Computed values

[HSE06] TaIrGe [No. 216]: calculated energy gap = 1.62 eV [experimental value: band gap 1.64 eV (cubic half-Heusler (LiAlSi-type), ceramic, 300 K, UV-vis diffuse reflectance)]
[PBEsol+SOC] SrPtAgGe₂ [No. 119]: calculated energy gap = 0.00 eV
[r²SCAN] Sc₂ZnGeN₄ [No. 82], +1.6% biaxial strain parallel to (110): calculated energy gap = 3.08 eV
[r2SCAN+D3(BJ)] CaCdAsH [No. 186], uniaxially strained by +0.5% along [112̄0]: calculated energy gap = 1.48 eV
[WC] HfTi₂N₂ [No. 12]: calculated energy gap = 0.00 eV
[MS2] Sr6SnPbNF [F-43m] (remark: doubtful: the gap is so narrow that the bands may be crossed or inverted): calculated energy gap = 0.06 eV
[PBEsol+D3(BJ)-ATM] ZnSnF₆ [No. 225]: calculated energy gap = 3.45 eV
[PBEsol] ordered Mg₀.₆Zn₀.₄Te [No. 119]: calculated energy gap = 1.65 eV
[evGW@r2SCAN] ordered AlP₀.₂₅As₀.₇₅ [No. 25], uniaxially strained by -3% along [001]: calculated energy gap = 2.02 eV
[PBE0] NaNCO [No. 63]: calculated energy gap = 6.92 eV
[mBEEF] ScZrCu₄Ga₂ [No. 187]: calculated energy gap = 0.00 eV
[DD-RSH-CAM] H₄PbNCl₃ [No. 146]: calculated energy gap = 4.83 eV
[HSE06] NbAg₂Cu [No. 123], in the NbRu₂Cu lattice: calculated energy gap = 0.00 eV
[HSE06] Ba₃HfTi₂O₉ [No. 164]: calculated energy gap = 3.71 eV
[HSE06] WPt₅ [No. 155]: calculated energy gap = 0.00 eV
[SCAN0] InGaAlAs₃ [No. 156], uniaxially strained by -3% along [0001]: calculated energy gap = 1.78 eV